Calculations on PbP2O6 (P-31m) with HSEsol yield a magnetization M of 0.0 μ_B/atom.
With r2SCAN+U, we obtain for Zn2FeO4 (C2/c) a magnetization M of 0.0 μ_B/atom.
With r2SCAN+U, we obtain for Mn₉O₈F₂ (#3) a magnetization M of 0.0 μ_B/atom.
With r2SCAN, we obtain for L12 YAl₃ a magnetization M of 0.0 μ_B/atom.
Calculations on RbNi₂P₂ (#12) with r2SCAN+rVV10 yield a magnetization M of 0.0 μ_B/atom.
With r2SCAN, we obtain for NaNbS6 (Cc) a magnetization M of 0.0 μ_B/atom.
With r2SCAN+rVV10, we obtain for CuI2Cl (Cm) a magnetization M of 0.0 μ_B/atom.
Calculations on C14 ScFe₂ (#194) with r2SCAN yield a magnetization M of 1.1 μ_B/atom. Experiment gives it a net moment of 0.967 μB/atom (at 4.2 K, by magnetometry).
Calculations on ordered Cs₀.₅Rb₀.₅Te (#189) with r2SCAN yield a magnetization M of 0.0 μ_B/atom.
Calculations on KNa₂PS₄ (#121) with r2SCAN+rVV10 yield a magnetization M of 0.0 μ_B/atom.
Calculations on Np₃Ru₂Bi (#123) with PBE yield a magnetization M of 1.9 μ_B/atom.
With r2SCAN+U+rVV10, we obtain for LiMnO₂ (#2) a magnetization M of 0.0 μ_B/atom.